First-principles data

- ordered Zr0.5Ti0.5CoSb (No. 115): r2SCAN meta-GGA min. optical phonon freq. at Γ (imag. as negative) 107.5 cm^-1
- Mg3CuO4 (No. 221), at the lattice parameters of Mg3CdO4: HSE06 hybrid DFT net magnetic moment μ 0.02 μB per atom
- GaS (P-6m2): optB88-vdW average volume per atom 22.3 Å³ per atom [measured: GaS (P63/mmc): volume 21.57 Å³/atom (diffraction)]
- RbNiCl3 (P63/mmc), -2% biaxial strain in the (0001) plane: PET-OMat-S (machine-learned potential) (remark: without LO-TO splitting) highest-frequency Γ mode without LO–TO splitting 276 cm^-1
- Zr4GeSb7 (No. 6): GGA-PBEsol D(E) averaged from about 0.4 eV below to about 0.4 eV above E_F 0.300 states/eV per atom
- InGaNAs (No. 6): MACE-MPA-0 (machine-learned potential) incompressibility 75 GPa
- ordered YSc0.5In0.5N2 (No. 10), ε_biax = -0.8% in the (001) plane: GGA-PBE theoretical minimum direct band gap 0.787 eV
- sinoite (disilicon dinitride oxide), biaxially strained by -3% in the (001) plane, cell otherwise fixed: GGA-PBE energy difference ΔE with respect to the unstrained lattice 17.57 meV atom⁻¹, mean in-plane stress σ_∥ (positive = tensile) -7.864 GPa
- CdSiSeTe2 (No. 160), biaxially strained by -3.6% in the (0001) plane, cell otherwise fixed: rVV10 (remark: doubtful: the k-mesh, or the interpolation on it, may be too coarse) D(E) averaged from about 0.2 eV below to about 0.2 eV above E_F 0.443 states/eV per atom
- ordered K0.5Li0.5HTe (No. 6): MACE-MPA-0 (machine-learned potential) (remark: without LO-TO splitting) highest-frequency Γ mode without LO–TO splitting 2074 cm^-1
- Sn5Si (No. 156): r2SCAN meta-GGA average volume per atom 32.6 Å³ per atom
- HfCoNiSi2 (No. 119), under uniaxial strain of +0.5% in the [110] direction: GGA-PBEsol D(E) averaged from about 0.2 eV below to about 0.2 eV above E_F 0.673 states/eV per atom, spin polarization near the Fermi level 4.09 %, largest single-site spin moment (m_max) 0.345 μ_B, energy difference ΔE with respect to the unstrained lattice 0.097 meV atom⁻¹, uniaxial stress (+ tensile, − compressive) 1.020 GPa
- ordered Hf0.5Ti0.5O2 (No. 7), under uniaxial strain of +1% in the [100] direction: PBEsol0 theoretical band gap 5.12 eV [measured: Hf0.5Ti0.5O2 (orthorhombic, Pbcn): optical gap 3.42 eV (film, as deposited, indirect allowed transition, XPS Hf:Ti 0.48:0.52, optical absorption)]
- IrCoNiAl3 (No. 99): PET-OMat-S (machine-learned potential) average volume per atom 12.5 Å³ per atom
- hafnium silicate (No. 4), ε_biax = -1% in the (001) plane: B3LYP+D3(BJ) theoretical minimum direct band gap 6.566 eV
- Ca3PCl3 (No. 221): AM05 electron effective mass m* 0.42 m₀
- InGaAsBi (No. 25), ε_biax = -1.2% in the (100) plane: PET-MAD-S 1.6 (machine-learned potential) energy difference ΔE with respect to the unstrained lattice 2.541 meV atom⁻¹, mean in-plane stress σ_∥ (positive = tensile) -1.095 GPa
- hexagonal BaVSe3 (No. 194), ε_biax = +3% in the (0001) plane: GGA-PBE net magnetic moment μ 0.17 μB per atom
- CdI2-type palladium ditelluride: GGA-PBE (remark: without LO-TO splitting) highest-frequency Γ mode without LO–TO splitting 174 cm^-1
- cubic BAs (F-43m): GGA-PBEsol orientationally averaged effective hole mass (harmonic average) 0.231 m₀
- Li4PCl (No. 166), biaxially strained by -4.5% in the (0001) plane, cell otherwise fixed: GGA-PBEsol avg. NN distance r_NN 2.380 Å, minimum first-shell distance around Cl 2.595 Å, first-shell Cl bond distance (max.) 2.595 Å
- ordered Zr0.4Ti0.6N (No. 139), ε_biax = +0.75% in the (001) plane: GGA-PBE D(E) averaged from about 0.2 eV below to about 0.2 eV above E_F 0.443 states/eV per atom, energy difference ΔE with respect to the unstrained lattice 2.320 meV atom⁻¹, mean in-plane stress σ_∥ (positive = tensile) 4.275 GPa
- Sc3Ga3WO12 (No. 146), at the lattice parameters of In3Ga3WO12: GGA-PBEsol avg. NN distance r_NN 1.946 Å, average Sc-site bond length (7 nearest neighbors) 2.210 Å
- HfMoTi2O8 (No. 3): GGA-PBE formation enthalpy -2.78 eV atom⁻¹